Calculated properties

[r2SCAN] PuTiO₃Cl [C2/m, no. 12]: electron mass (along b) = 2.8 m_e, electron mass (at 10° from a) = 13 m_e, electron mass (at 10° from the normal to the ab plane) = 43 m_e
[r2SCAN] Mg₂Cu₃Ga₂ [C2/m, no. 12]: colour CIELAB (L*) = 87, colour CIELAB (a*) = -3, colour CIELAB (b*) = 5, colour CIELAB (C*) = 5
[r2SCAN] Y2Au4Zn3Al [P-4m2]: absorption of a small sphere in water (400 to 700 nm) = 29 μm²/μm³, absorption of a small sphere in water (700 to 1350 nm) = 3.4 μm²/μm³
[r2SCAN] Y2AgAu [Fm-3m]: interband ε2 (3 eV) = 6.1, interband ε2 (5 eV) = 5.7
[r2SCAN shifted to the HSE06 gap] NaBi₂ScO₆ [R3, no. 146]: calculated onset above band gap = 0.03 eV, onset of direct absorption at 10 per μm = 2.61 eV, direct absorption at 589 nm = 4.4 per μm, efficiency of an ideal solar cell 0.5 μm thick by direct absorption = 26.1 %
[r2SCAN+rVV10] C₁₀H₈N₂OS₂ [P1̄, no. 2]: volume = 10.5 Å³ per atom [experimental value: volume 11.29 Å³/atom (293 K, diffraction)]
[r2SCAN] NbNi3Ga2 [P4/mmm]: mean Bader basin volume (Nb) = 14.4 Å³, mean Bader basin volume (Ni) = 12.6 Å³, mean Bader basin volume (Ga) = 11.7 Å³
[r2SCAN] Sc₂V₄Fe₃C₃ [C2/c, no. 15]: plasma frequency = 1.77 eV, rms Fermi velocity = 1.64 ×10⁵ m/s, resistivity times mean free path = 28.7 ×10⁻¹⁶ Ω m², lowest plasma frequency = 1.12 eV, highest plasma frequency = 2.07 eV, resistivity times mean free path along best axis = 22.2 ×10⁻¹⁶ Ω m²
[r2SCAN] Sc₅Zr₅As₆ [Amm2, no. 38]: electrons per atom (filled shells, As 4p) = 3.8, band centre from the Fermi level (filled shells, As 4p) = -3.93 eV
[r2SCAN+rVV10] ZnInCl₃ [Cc, no. 9]: calculated least direct gap = 3.81 eV
[r2SCAN] NaTiVS₄ [Cm, no. 8]: distance to the next valence band of its spin = 0.03 eV
[r2SCAN] MnSc₂Se₄ [Fd3̄m, no. 227]: largest spin moment within a sphere = 4.30 μB [experimental value: ordered moment 3.57 μB (for Mn, 1.25 K, neutron powder diffraction)]
[r2SCAN] TiPt₃Cu₂ [Cmmm, no. 65]: colour CIELAB (L*) = 82, colour CIELAB (a*) = -4, colour CIELAB (b*) = -1, colour CIELAB (C*) = 4
[r2SCAN] Mg₂Ni₆C [Fm3̄m, no. 225]: interband ε2 (0.5 eV) = 52, interband ε2 (0.75 eV) = 96, interband ε2 (1 eV) = 84, interband ε2 (1.25 eV) = 35, interband ε2 (1.5 eV) = 22, interband ε2 (2 eV) = 13
[r2SCAN] Nb₂CrFe₃ [R3̄m, no. 166]: formation energy = 0.02 eV per atom
[r2SCAN] Pd₅PtIn₆ [Cmmm, no. 65]: reflectance (450 nm) = 43 %, reflectance (550 nm) = 44 %, reflectance (633 nm) = 49 %, reflectance (650 nm) = 54 %